[DFT-PBEsol] defect chalcopyrite ZnGa2S4 [I-4]: volume = 20.4 Å³ per atom
[SCAN] chalcopyrite CuInTe2: volume = 29.8 Å³ per atom [measured: volume 29.33 Å³/atom (diffraction)]
[DFT (LDA)] rock-salt CeN: volume = 15.2 Å³ per atom [measured: volume 15.73 Å³/atom (diffraction)]
[PBE+D3] Ruddlesden–Popper Sr3Ti2O7 [I4/mmm]: volume = 12.9 Å³ per atom [measured: volume 12.92 Å³/atom (diffraction)]
[DFT-PBEsol] Sc2Co [I4/mcm]: volume = 17.9 Å³ per atom [measured: volume 19.04 Å³/atom (diffraction)]
[optB86b-vdW] Ta4AlC3 [P6_3/mmc]: volume = 12.7 Å³ per atom [measured: volume 12.64 Å³/atom (293 K, diffraction)]
[hybrid DFT (HSE06)] SrTa2O6 [Pnma]: volume = 13.2 Å³ per atom [measured: volume 13.12 Å³/atom (diffraction)]
[B3LYP] tolbachite (CuCl2) (remark: it relaxed far from the starting structure): volume = 45.6 Å³ per atom [measured: volume 21.92 Å³/atom (diffraction)]
[PBE+D3] monoclinic ZnAs2: volume = 23.1 Å³ per atom [measured: volume 23.29 Å³/atom (diffraction)]
[revPBE] perovskite NdScO3: volume = 13.5 Å³ per atom [measured: volume 12.91 Å³/atom (diffraction)]
[rev-vdW-DF2] chalcopyrite CuFeS2: volume = 17.6 Å³ per atom [measured: volume 18.22 Å³/atom (diffraction)]
[revPBE] UB4 [P4/mbm]: volume = 9.9 Å³ per atom [measured: volume 9.97 Å³/atom (diffraction)]
[optB88-vdW] Bi3(TeO6)(BO3) [P6_3]: volume = 14.2 Å³ per atom [measured: volume 13.97 Å³/atom (293 K, diffraction)]
[r2SCAN+D3] Ba-I: volume = 63.2 Å³ per atom [measured: volume 62.50 Å³/atom (5 K, diffraction)]
[DFT-PBE] spinel ZnMn2O4: volume = 11.1 Å³ per atom [measured: volume 10.80 Å³/atom (diffraction)]
[r2SCAN+rVV10] NaAsS2 [P21/c]: volume = 22.7 Å³ per atom [measured: volume 23.13 Å³/atom (diffraction)]
[HSE06+D3] wurtzite GaN [P63mc]: volume = 11.1 Å³ per atom [measured: volume 11.52 Å³/atom (diffraction)]
[r2SCAN+rVV10] RbSb [P212121]: volume = 41.9 Å³ per atom [measured: volume 42.17 Å³/atom (diffraction)]
[PET-OMat (a learned potential that was trained on PBE), at its own relaxed structure and not DFT's] cubic CaZrO3: volume = 14.2 Å³ per atom [measured: volume 12.99 Å³/atom (diffraction)]
[r2SCAN, at 300 K with vibrations] TbPO4 [I41/amd]: volume = 12.2 Å³ per atom [measured: volume 12.13 Å³/atom (diffraction)]
[DFT-PBEsol] chalcopyrite CdSiAs2 [I-42d]: volume = 23.6 Å³ per atom
[HSEsol] Ti2GaN [P63/mmc]: volume = 12.5 Å³ per atom
[revPBE+D3] NaBa2Cu3S5 [C2/m]: volume = 20.3 Å³ per atom [measured: volume 21.12 Å³/atom (150 K, diffraction)]
[DFT-PBE] spinel ZnGa2O4: volume = 10.8 Å³ per atom
[B3LYP] Na3Si17 [Fd-3m]: volume = 20.6 Å³ per atom
[RPBE] L12 Mn3Ir [Pm-3m]: volume = 13.0 Å³ per atom
[DFT (r2SCAN)] K2Mn(SO4)2·2H2O [P-1]: volume = 11.8 Å³ per atom [measured: volume 11.94 Å³/atom (diffraction)]
[PBE0] CaTaO2N [Pmc2_1]: volume = 12.3 Å³ per atom
[PBE0] AlBr3 [P21/c] (remark: it relaxed far from the starting structure): volume = 46.3 Å³ per atom [measured: volume 33.86 Å³/atom (diffraction)]
[DFT-PBE] A15 Nb3Al [Pm-3n]: volume = 17.6 Å³ per atom
[r2SCANh] orthorhombic PbBr2: volume = 31.5 Å³ per atom [measured: volume 30.34 Å³/atom (diffraction)]
[DFT-PBEsol] C14 Laves phase TaFe2: volume = 12.3 Å³ per atom